First-principles data

We ran r2SCAN+rVV10 on cubic HgTe (space group Pa-3, no. 205) and found that its net spin moment is 0.00 μB/atom.
When W4Mo (space group I4/mmm) is calculated with r²SCAN, the formation enthalpy is 0.00 eV atom⁻¹.
When trigonal La8Ti7TcSb8O48 (space group P312, no. 149) is calculated with r²SCAN, the ρ is 5.54 g cm⁻³, the ΔE vs. competing phases is 6 meV atom⁻¹ and the cohesive energy is 5.93 eV atom⁻¹.
We ran r²SCAN on tetragonal Hf3Os2AgBi (space group P4/nmm, no. 129) and found that its ρ is 14.46 g cm⁻³, its ΔE vs. competing phases is 59 meV atom⁻¹, its cohesive energy is 6.26 eV atom⁻¹ and its total DOS at the Fermi energy is 0.57 per eV per atom.
When orthorhombic OsTe2 (space group Pnnm, no. 58) is calculated with r2SCAN+rVV10, the formation enthalpy is -0.16 eV atom⁻¹.
When hexagonal SrO (space group P6_3/mmc, no. 194) is calculated with r²SCAN, the shear modulus G is 26 GPa and the Young modulus is 70 GPa. In the lab, SrO (Fm-3m) shows a shear modulus of 58.7 GPa and a Young's modulus of 142.3 GPa (300 K, Hill average of single-crystal elastic constants).
When clausthalite (PbSe) is calculated with r2SCAN+rVV10, the average volume per atom is 28.9 Å³ per atom. As measured, it has a volume of 28.45 Å³/atom (120 K, diffraction).
We ran r2SCAN+rVV10 on NaAgP6O16 (space group P1) and found that its average volume per atom is 12.5 Å³ per atom.
We ran r²SCAN on orthorhombic Cs2CaSiO4 (space group Pca2_1, no. 29) and found that its formation enthalpy is -2.67 eV atom⁻¹.
When triclinic PbLa7Cu16O32 (space group P1, no. 1) is calculated with HSE, the calculated VBM–CBM gap is 1.65 eV.
When orthorhombic Na3LaH2O2 (space group Pmma, no. 51) is calculated with PBEsol ΔSCF, scaled to measurement, the predicted lowest Ce³⁺ 4f → 5d excitation energy is 2.49 eV.
We ran r²SCAN on LiZnN (space group Pnma) and found that its net spin moment is 0.00 μB/atom.